First-principles data

r2SCAN+rVV10 predicts that In4As3Se in I-42m has a volume of 30 Å^3/atom.

r²SCAN predicts that HfTi₂N₄ in Cmcm has a volume of 10 Å^3/atom.

r²SCAN gives AgSn₁₂Si₁₆P₃ in P1 a volume of 25 Å^3/atom.

r²SCAN gives LiEr3Ir2 in P4/mmm a volume of 21 Å^3/atom.

r2SCAN+rVV10 gives BiCd2AlO6 in R3 a volume of 12 Å^3/atom.

r²SCAN gives nickel (Ni) a volume of 11 Å^3/atom. Experiment gives it a volume of 10.94 Å³/atom (diffraction).

r2SCAN+rVV10 gives rubidium bisulfide (RbSH) in I4/m a volume of 22 Å^3/atom.

r2SCAN+rVV10 gives C₆H₈N₄S in P2₁/c a volume of 10 Å^3/atom.

r²SCAN predicts that Ir₃₂PdIn₁₅B₃₂ in C2/m has a volume of 13 Å^3/atom.

r²SCAN gives TiNb6Mo3 in P21/m a volume of 17 Å^3/atom.

r2SCAN+rVV10 predicts that CaPbTe₂ in Fd-3m has a volume of 33 Å^3/atom.

r²SCAN gives Ho2TaPt9 in P4/mmm a volume of 16 Å^3/atom.